At the MACE-MPA-0 (machine-learned potential) level, orthorhombic Pd$_{11}$V (space group Cmmm, No. 65) shows a volume of 15.2 Å³ per atom.

According to SOGGA, Hf3Si2 (space group P4/mbm) has a volume of 17.4 Å³ per atom.

According to DFT (PBEsol), orthorhombic Zr$_2$Hf$_2$P$_3$O (space group Cmmm, No. 65) has a volume of 16.2 Å³ per atom.

At the SOGGA level, trigonal MgRaSbH (space group P3m1, No. 156) shows a volume of 25.6 Å³ per atom.

According to r2SCAN meta-GGA, tetragonal KNbO$_3$ (potassium niobate) (space group P4mm, No. 99) has a volume of 13.0 Å³ per atom. As measured, it has a volume of 12.98 Å³/atom (diffraction).

At the PET-OMat-S (machine-learned potential) level, cubic Cu$_{16}$Rh$_4$TiTa$_3$ (space group P$\bar{4}$3m, No. 215) shows a volume of 12.9 Å³ per atom.

According to r2SCAN meta-GGA, rhombohedral AuNaBr$_2$ (space group R$\bar{3}$m, No. 166) has a volume of 32.4 Å³ per atom.

At the DFT (PBEsol) level, monoclinic Ga$_2$ZnBa$_8$ (space group C2/m, No. 12) shows a volume of 39.9 Å³ per atom.

According to HSE06 hybrid DFT, monoclinic CdSbP (space group C2, No. 5) has a volume of 26.9 Å³ per atom.

According to EAM (force field), tetragonal CuPt$_8$ (space group I4/mmm, No. 139) has a volume of 14.5 Å³ per atom.

At the MACE-MPA-0 (machine-learned potential) level, V5Se4 (space group I4/m) shows a volume of 16.0 Å³ per atom.

At the r2SCAN meta-GGA level, orthorhombic Ag$_3$GeS$_4$ (space group Pmn2$_1$, No. 31) shows a volume of 22.3 Å³ per atom.

At the DFT (PBEsol) level, rhombohedral Ga$_3$Zn$_3$V (space group R$\bar{3}$m, No. 166) shows a volume of 15.3 Å³ per atom.

According to DFT (PBEsol), tetragonal RhLaAsO (space group P4/nmm, No. 129) has a volume of 17.6 Å³ per atom.

At the EAM (force field) level, Ti4Pd3Pt (space group Fmm2) shows a volume of 16.5 Å³ per atom.

At the PET-MAD-S 1.6 (machine-learned potential) level, triclinic Sn$_2$CaS$_5$ (space group P$\bar{1}$, No. 2) shows a volume of 24.6 Å³ per atom.